Simulation summary

| Crystal | Symmetry | Case | Method | Remark | Result | lab value |
|---|---|---|---|---|---|---|
| LaSeS | P21/c | S vacancy | a hydrogen-like model (on r²SCAN's band mass) | a hydrogen-like estimate | distance of the S vacancy's deepest level from a band edge, by HSE06 0.03 eV; defect's donor level by HSE06, below the conduction-band bottom 0.01 eV | - |
| Li3LaPt2 | C2/m | (001) surface | DFT-r2SCAN | - | adsorption energy of H by r2SCAN -0.58 eV; adsorption energy of CO by r2SCAN -1.483 eV; adsorption energy of H less that of CO by r2SCAN 0.90 eV | - |
| FePd<sub>4</sub> | #87 | (231) face | DFT-r2SCAN | - | surface energy 1.7 J/m2 | - |
| HfTa2N | P4/nmm | - | DFT-PBEsol | - | formation energy -0.9 eV/atom | - |
| Ca<sub>2</sub>Pd<sub>6</sub>Be | #225 | - | DFT-r2SCAN | - | magnetic moment 0.0 μB/atom | - |
| Mg(AsF6)2 | P-4m2 | (001) surface | HSE06, as a correction to r²SCAN+rVV10 | - | ionisation energy by HSE06 11.94 eV; electron affinity by HSE06 at the most stable face 4.14 eV | - |
| TiWB | Cmcm | (010) surface | DFT-r2SCAN | on the Ti side of (010), O nearest to Ti, H to B | barrier to splitting adsorbed H2O in r2SCAN 0.18 eV; transition-state energy for splitting H2O in r2SCAN -0.702 eV | - |
| ZnBe<sub>3</sub>Te<sub>4</sub> | #121 | - | DFT-HSE06 | - | magnetic moment 0.0 μB/atom | - |
| CuMg<sub>2</sub>V<sub>2</sub>O<sub>8</sub> | #14 | - | r²SCAN+U | the magnetic order is undecided | largest atomic moment 0.67 μB; magnetisation 0.08 T; lead of parallel spins over the best other order 0.0 meV per magnetic atom | - |
| Ag<sub>2</sub>CdSiSe<sub>3</sub>S | #7 | - | r²SCAN+rVV10 | - | volume 24 Å³/atom | - |
| SrPd<sub>2</sub>Pt<sub>3</sub> | #191 | - | DFT-PBEsol | - | formation energy -0.5 eV/atom | - |
| ThCu<sub>3</sub> | #59 | - | DFT-r2SCAN | - | shear modulus 18 GPa; Young's modulus 50 GPa | - |
| AuAlTeS | Cc | - | r²SCAN+rVV10 | - | volume 25 Å³/atom | - |
| LuNiSi<sub>2</sub> | #63 | (111) face, non-spin-polarized | DFT-r2SCAN | - | work function 4.0 eV | - |
| Zr2Al3C4 | P63/mmc | - | DFT-r2SCAN | - | volume 12 Å³/atom | - |
| Ga3SiCN3 | P3m1 | neutral N vacancy, N-rich | DFT-r2SCAN | - | formation energy 4.1 eV | - |
| Mg<sub>2</sub>CdZn<sub>2</sub>Te<sub>5</sub> | #119 | - | r²SCAN+rVV10 | - | formation energy -0.7 eV/atom | - |
| Ca3RhSn3 | C2/m | - | DFT-r2SCAN | - | energy of the cheapest swap of two unlike atoms 1.61 eV | - |
| Zr3Si | P42/n | (201) surface | r²SCAN+rVV10 | - | surface energy 2.2 J/m2 | - |
| trirutile Cr<sub>2</sub>WO<sub>6</sub> | - | - | DFT-r2SCAN | - | volume 10 Å³/atom | volume = 10.28 Å³/atom (diffraction) |
| TlF (thallium fluoride) | #221 | - | r²SCAN+rVV10 | - | magnetic moment 0.0 μB/atom | - |
| Y<sub>3</sub>VO<sub>6</sub> | #36 | - | r²SCAN+U | - | theoretical band gap 1.8 eV | - |
| NiAs-type aluminum arsenide | #194 | - | DFT-r2SCAN | - | formation energy -0.3 eV/atom | AlAs (F-43m): formation enthalpy = -27.8 kcal/mol (298 K) |
| CdZn<sub>4</sub>Te<sub>4</sub>Se | #44 | Si<sub>i</sub> | r²SCAN+rVV10 | - | binding energy of one added Si atom -3.41 eV; volume that one added Si atom takes up 29.4 Å³; change of the cell's net moment with one Si atom added 0.00 μB | - |